| formula | space group | theory | volume per atom [Å^3/atom] | observed |
|---|---|---|---|---|
| Cu2MnTe3 | P21/m | DFT-r2SCAN | 25 | - |
| BaAg₂Sn₂ | No. 139 | DFT-r2SCAN | 27 | volume = 26.26 Å³/atom (diffraction) |
| In₃SnO₆ | No. 148 | DFT-HSE06 | 13 | - |
| Ho₂Fe₂Si₂C | No. 12 | r2SCAN+rVV10 | 15 | - |